[rVV10] triclinic C6Al2Cl10N2S4 (P-1, #2): volume = 22 Å³/atom; vs observed: volume 22.63 Å³/atom (293 K, diffraction)
[SevenNet-0+D3(BJ) (machine-learned potential)] thortveitite-type Mg2P2O7: volume = 11 Å³/atom; vs observed: volume 10.69 Å³/atom (diffraction)
[DFT-PBEsol] monoclinic HgLi2SiSSe3 (Cm, #8), ordering with Cm symmetry, 50% of pairs unlike: volume = 23 Å³/atom
[DFT (LDA)] trigonal HgAsSb (P3m1, #156) (remark: doubtful: it relaxed to a cell whose proportions differ from the given one's by over 8%): volume = 24 Å³/atom
[PET-OMat-S (machine-learned potential)] monoclinic InGaY4N6 (C2/m, #12): volume = 14 Å³/atom
[rVV10] C6F6 (P21/c) (remark: doubtful: two programs disagree under rVV10): volume = 12 Å³/atom; vs observed: C6F6 (I41/a): volume 12.62 Å³/atom (125 K, diffraction)
[r2SCAN+D3(BJ)] orthorhombic CCl3F (Pnma, #62), P = 6 GPa: volume = 17 Å³/atom
[DFT-r2SCAN] triclinic Nb3Te5 (P1, #1): volume = 26 Å³/atom
[DFT-HSE06] orthorhombic Ga4Rh6NbTi (Cmmm, #65): volume = 14 Å³/atom
[PET-OMat-S (machine-learned potential)] trigonal AlInPSb (P3m1, #156): volume = 28 Å³/atom
[DFT-r2SCAN] cubic Cu3MoSe4 (P-43m, #215): volume = 22 Å³/atom
[DFT-PBEsol] hexagonal AlAuSc (P-62m, #189): volume = 18 Å³/atom
[DFT-r2SCAN] orthorhombic AlIn3P3As (Amm2, #38): volume = 25 Å³/atom
[DFT-PBEsol] rhombohedral Pb2CuLiCl6 (R3, #146): volume = 25 Å³/atom
[DFT-PBEsol] rhombohedral Ir2Ag3Ti3 (R-3m, #166): volume = 15 Å³/atom
[DFT-PBEsol] monoclinic Al5CrTi6 (P2/m, #10): volume = 15 Å³/atom
[DFT-PBEsol] orthorhombic Ag2SiTe3 (Imm2, #44), +1.5% strain applied along the [100] axis: volume = 30 Å³/atom
[DFT-r2SCAN] ZrPt7 (Fm-3m): volume = 16 Å³/atom
[MACE-MPA-0 (machine-learned potential)] FePt6Au (I4/mmm): volume = 16 Å³/atom
[DFT-PBEsol] orthorhombic AgCuPd6Ca8 (Fmm2, #42), (100) in-plane biaxial strain of -3%: volume = 22 Å³/atom
[DFT (LDA)] L21 SnCo2Ti, (110) in-plane biaxial strain of +1.5% (remark: doubtful): volume = 13 Å³/atom; vs observed: unstrained SnCo2Ti (Fm-3m): volume 14.02 Å³/atom (diffraction)
[MACE-MPA-0+D3(BJ) (machine-learned potential)] orthorhombic Ge2SnSiO8 (Pmmm, #47): volume = 10 Å³/atom
[MACE-MPA-0 (machine-learned potential)] Y6As2Sb3Bi (C2/m): volume = 29 Å³/atom
[EAM (force field)] monoclinic Al5NiWTi (P2, #3), -1.5% strain applied along the [010] axis (remark: doubtful: it relaxed to a cell whose proportions differ from the given one's by over 8%): volume = 16 Å³/atom